Simulation summary

* SrBaZr2O6 (strontium barium zirconium oxide) (space group P4/mmm, tetragonal), +0.75% axial strain in the [100] direction: PBE0@PBE theoretical smallest direct gap 6.104 eV
* In2CrO6 (space group P-31m), +1.5% uniaxial strain along [0001]: PBE theoretical smallest direct gap 0.629 eV
* GaInO3 (space group Cm): GW (G₀W₀@PBE) theoretical smallest direct gap 2.873 eV [expt.: GaInO3 (β-Ga2O3 type, C2/m): band gap = 3.3 eV (approximate)]
* CdZnS2 (space group P3m1): GW (G₀W₀@PBEsol) theoretical smallest direct gap 2.372 eV
* HfZrTi2O8 (hafnium zirconium titanium oxide) (space group Cmm2, orthorhombic), -0.5% axial strain in the [100] direction: HSE06 theoretical smallest direct gap 4.026 eV
* In4AlPAs4 (space group Cm), -3% biaxial strain in the (010) plane, other dimensions held: HSE06@PBE theoretical smallest direct gap 1.139 eV
* Na3ClI2 (space group P-3m1, trigonal), biaxially strained by +3% in the (0001) plane, cell otherwise fixed: GW (G₀W₀@LDA) theoretical smallest direct gap 5.230 eV
* CdZnTe2 (space group R3m): HSE06@PBE theoretical smallest direct gap 1.315 eV
* α-quartz SiO2, biaxially strained by +1.2% in the (0001) plane: HSE06@PBE theoretical smallest direct gap 7.916 eV [expt.: unstrained SiO2 (P42/mnm): optical gap = 8.75 eV (single crystal, 290 K, optical absorption threshold)]
* Na4H3F (space group P4/mmm, tetragonal), shear strain of +0.75% between the [110] and [001] directions: LDA theoretical smallest direct gap 4.377 eV
* YAl3N4 (yttrium aluminum nitride) (space group P3m1, trigonal): GW (G₀W₀@PBE) theoretical smallest direct gap 3.641 eV
* GeTe, two-dimensional crystal: PBEsol theoretical smallest direct gap 0.760 eV
* InGa2AlSb4 (indium gallium aluminum antimonide) (space group Pmm2, orthorhombic): r²SCAN theoretical smallest direct gap 0.606 eV
* CaZnO2 (calcium zinc oxide) (space group P3m1, trigonal): HSE06@PBE theoretical smallest direct gap 3.294 eV
* tetragonal GeO2, +1.5% axial strain in the [110] direction: HSE06+D3(BJ) theoretical smallest direct gap 2.989 eV [expt.: unstrained GeO2 (rutile, P42/mnm): band gap = 4.6 eV]
* β-Sn3N4: PBEsol+D3(BJ) (remark: doubtful: the gap is so narrow that the bands may be crossed or inverted) theoretical smallest direct gap 0.066 eV [expt.: Sn3N4 (γ, spinel, Fd-3m): band gap = 1.55 eV]
* GeSi2N4 (space group Pm, monoclinic), +1.6% uniaxial deformation along [001], cell otherwise fixed: HSE06@PBE theoretical smallest direct gap 5.171 eV
* hexagonal GeSb4Te7 (space group P-3m1), +2% biaxial strain in the (0001) plane, other dimensions held: HSE06@PBE (remark: doubtful: the step to a band edge, which was taken from another method's bands, may not hold here) theoretical smallest direct gap 0.265 eV
* Ta2O5 (tantalum oxide) (space group Cmmm, orthorhombic), +0.8% axial strain in the [100] direction: r²SCAN theoretical smallest direct gap 3.249 eV [expt.: unstrained Ta2O5 (Amm2): band gap = 4.0 eV (powder, diffuse reflectance)]
* Sr2HfZrO6 (strontium hafnium zirconium oxide) (space group I4/m, tetragonal), biaxially strained by -1.5% in the (001) plane: HSE06@PBE theoretical smallest direct gap 5.781 eV
* zinc-blende ZnS (space group F-43m), +0.5% uniaxial strain along [110]: HSE06@PBE theoretical smallest direct gap 3.129 eV [expt.: unstrained ZnS (zincblende, F-43m): band gap = 3.66 eV (300 K)]
* GeBi3SbS7 (space group P3m1), -2% biaxial strain in the (0001) plane: LDA theoretical smallest direct gap 0.236 eV
* WO3 (tungsten oxide) (space group Pm-3m, cubic), -1.5% uniaxial deformation along [110], cell otherwise fixed: PBEsol theoretical smallest direct gap 1.562 eV [expt.: unstrained WO3 (P21/c): smallest direct gap = 3.5 eV (direct optical gap, photoelectrochemical)]
* CdMgSSe (space group P3m1), +0.5% biaxial strain in the (11-20) plane: rSCAN theoretical smallest direct gap 1.703 eV